{"formula": "Mg3GaN", "sg": "Pm-3m", "xc": "r2SCAN", "cell volume per atom [Å³ per atom]": 15.4}
{"formula": "Y3GaTe6", "sg": "Cmc2_1", "xc": "a learned potential, on a structure that the potential relaxed and DFT didn't", "MLIP-relaxed volume (no DFT relaxation) [Å³ per atom]": 31.46, "formation energy from a machine-learning potential on its own relaxed structure without DFT relaxation [eV atom⁻¹]": -1.315, "machine-learned force field energy above the hull of competing phases (MLFF-optimised geometry, not optimised by DFT) [meV per atom]": 42}
{"formula": "hexagonal NbSi2", "xc": "r²SCAN, Reuss's bound at 300 K", "r2SCAN Reuss-averaged bulk modulus at 300 K [GPa]": 176.4, "observed": "bulk modulus = 191.5 GPa (single crystal, resonant ultrasound spectroscopy)"}
{"formula": "K2NiZn6", "sg": "P321", "xc": "r2SCAN", "cell volume per atom [Å³ per atom]": 25.9}